r2SCANh gives LiGaSSe in I212121 (-2% biaxial strain in the (010) plane) a calculated smallest direct gap of 3.850 eV, an energy relative to the unstrained cell of 3.885 meV/atom and a mean in-plane stress, positive in tension of -1.485 GPa. revPBE0 gives CaAg2O4 in I41/a, no. 88 a calculated smallest direct gap of 3.348 eV. DFT (PBEsol) predicts that ordered Mg0.5Zn0.5O in P3m1, no. 156 (uniaxial strain ε = +1.5% along [0001]) has a calculated smallest direct gap of 1.698 eV. When Mg0.5Zn0.5O (alloy, P63mc) is measured, the band gap is 4.5 eV (film). r2SCANh predicts that Ga3AlBP5 in R3m, no. 160 has a calculated smallest direct gap of 1.576 eV. r2SCAN meta-GGA gives ordered SrS0.25Se0.75 in P4/mmm, no. 123 a calculated smallest direct gap of 2.687 eV. AM05 gives CdHOBr in P63mc a calculated smallest direct gap of 1.580 eV. HISS predicts that CuIn2AsSe2 in I-4m2, no. 119 has a calculated smallest direct gap of 1.007 eV. DFT-LDA predicts that Y4Te3S4 in C2/m (+3.6% shear strain between [100] and [010]) has a calculated smallest direct gap of 1.432 eV.